[DFT (r2SCAN)] Ag2PtZrO5 [Cmcm]: volume per atom = 13.6 Å³ per atom
[DFT (r2SCAN)] Ni9N [C2/m]: volume per atom = 10.2 Å³ per atom
[DFT (r2SCAN)] SrLa3SbSe4 [Cm]: volume per atom = 35.1 Å³ per atom
[DFT (r2SCAN)] WN2 (tungsten dinitride) [P-6m2]: volume per atom = 9.6 Å³ per atom [expt.: WN2 (R-3m): volume 13.18 Å³/atom (diffraction)]
[DFT (r2SCAN)] VZnC [P-1]: volume per atom = 11.8 Å³ per atom
[r²SCAN+U] InTiO3 [Pbca]: volume per atom = 13.4 Å³ per atom
[DFT (r2SCAN)] La2MoO6 [P2_1/c]: volume per atom = 12.7 Å³ per atom [expt.: La2MoO6 (I-42m): volume 14.85 Å³/atom (diffraction)]
[r²SCAN+rVV10] AuSbO2 [P21/c]: volume per atom = 14.8 Å³ per atom
[DFT (r2SCAN)] Sc3O4 [Fd-3m]: volume per atom = 12.4 Å³ per atom
[r²SCAN+rVV10] HgGeMoBr6 [P-1]: volume per atom = 32.2 Å³ per atom
[DFT (r2SCAN)] InSi6 [Cmcm]: volume per atom = 19.3 Å³ per atom
[r²SCAN+U+rVV10] CrMoF7 [P2_1/c]: volume per atom = 12.3 Å³ per atom